First-principles data

As1 Na1 Pt1 [#193]
functional: r²SCAN
calculated band gap: 0.00 eV

potassium fluoroboratoberyllate (KBe₂(BO₃)F₂) [#155]
functional: HSE
calculated band gap: 8.13 eV
experiment: optical gap = 8.45 eV (UV absorption edge)

Cl1 Os1 Th1 [#164]
functional: r2SCAN+rVV10
energy of formation: -1.20 eV/atom

Cu2 Mg1 Mn3 O8 [#166]
functional: r2SCAN+rVV10
volume: 9.9 Å³/atom

tetragonal barium dioxide
functional: r²SCAN
density: 5.65 g/cm³
energy above competing phases: -208 meV/atom
cohesive energy: 4.66 eV/atom
experiment: density = 5.43 g/cm³ (tetragonal)

CsPt2S3 [R-3m]
functional: HSEsol
volume: 25.1 Å³/atom

Al5 Cr3 Hf4 [#187]
functional: r²SCAN
density: 8.35 g/cm³
energy above competing phases: 66 meV/atom
cohesive energy: 4.78 eV/atom
states at Fermi level: 0.60 per eV per atom

Cl6 Cu1 In1 Rb2 [#225]
functional: DD-RSH-CAM with spin-orbit coupling
calculated band gap: 2.99 eV